Calculated properties

SCAN gives the monoclinic Ga2Ge2O7 (001) surface (space group C2/c) (13.9 Å film) an electron affinity χ of 4.62 eV.
PBE+D4 gives a thin film exposing the (001) face of SiO2 (about 9 Å thick) an electron affinity χ of 4.62 eV.
r²SCAN predicts that the trigonal TiSiC2 (11-20) surface (space group P3m1) (8.0 Å film) has an electron affinity χ of 3.33 eV.
PBE predicts that the (100) surface of InAgTe2 (space group P-421m) (7.3 Å film) has an electron affinity χ of 4.31 eV.
PBEsol gives the trigonal ordered Sc0.5Al0.5N (11-20) surface (space group P3m1) (8.4 Å film) an electron affinity χ of 2.19 eV.
vdW-DF-cx gives the (100) surface of matlockite-type BaFCl (space group P4/nmm) (4.4 Å film) an electron affinity χ of 0.98 eV.
PBE gives the monoclinic Cd2V2O7 (110) surface (space group C2/m) (11.1 Å film) an electron affinity χ of 4.60 eV.
LDA gives the ferroelectric LiTaO3 (11-20) surface (10.2 Å film) an electron affinity χ of 3.81 eV.
PBE predicts that the (10-11) surface of ilmenite-type NaNbO3 (space group R-3) (8.9 Å film) has an electron affinity χ of 2.33 eV.
r2SCAN+D3(BJ) predicts that a sheet of rhombohedral Bi2Se3 (space group R-3m) (2 layers) has an electron affinity χ of 5.02 eV.
rVV10 gives the (11-20) surface of PbCdSSe (space group P3m1) (8.1 Å film) an electron affinity χ of 4.10 eV.
PBE gives the (010) surface of Cu3In2AlO6 (space group C2/m) (9.6 Å film) an electron affinity χ of 3.93 eV.
HSE06+D3(BJ) gives a sheet of Ga6TeSe5 (remark: doubtful) an electron affinity χ of 3.41 eV.
PBEsol gives the tetragonal Mg2CdZnO4 (110) surface (space group P4mm) (6.6 Å film) an electron affinity χ of 3.53 eV.
vdW-DF-cx predicts that a freestanding sheet of rhombohedral PbCdTe2 (space group R3m) (1 layer) (remark: doubtful) has an electron affinity χ of 4.52 eV.
PBEsol predicts that the (10-10) surface of wurtzite ZnSe (space group P63mc) (14.0 Å film) has an electron affinity χ of 4.25 eV. Experimentally, ZnSe (F-43m) has an electron affinity of 4.09 eV (300 K).
PBEsol predicts that the zinc-blende GaP (110) surface (5.8 Å film) has an electron affinity χ of 5.09 eV. Experimentally, the (110) surface of GaP (F-43m) has an electron affinity of 3.74 eV ((110) face, photoemission ionisation energy less the band gap).
PBEsol gives the hexagonal SrFCl (11-20) surface (space group P63/mmc) (4.1 Å film) an electron affinity χ of 1.96 eV.
LDA predicts that the cubic Cs2SiF6 (110) surface (space group Fm-3m) (12.5 Å film) has an electron affinity χ of 1.54 eV.
PBEsol gives the orthorhombic ordered Ge0.5Si0.5O2 (110) surface (space group C2221) (10.0 Å film) an electron affinity χ of 4.32 eV.
PBEsol+D3(BJ) predicts that the trigonal MgHg2STe2 (11-20) surface (space group P3m1) (6.7 Å film) has an electron affinity χ of 4.26 eV.
r2SCAN+D3(BJ) predicts that a freestanding sheet of monoclinic HfSSe (space group C2/m) (3 layers) has an electron affinity χ of 5.04 eV.
r²SCAN gives the cubic CoSbS (001) surface (space group P213) (11.5 Å film) an electron affinity χ of 4.56 eV.
PBEsol predicts that the tetragonal ordered Sc0.8Al0.2N (110) surface (space group I4/m) (9.8 Å film) has an electron affinity χ of 2.86 eV.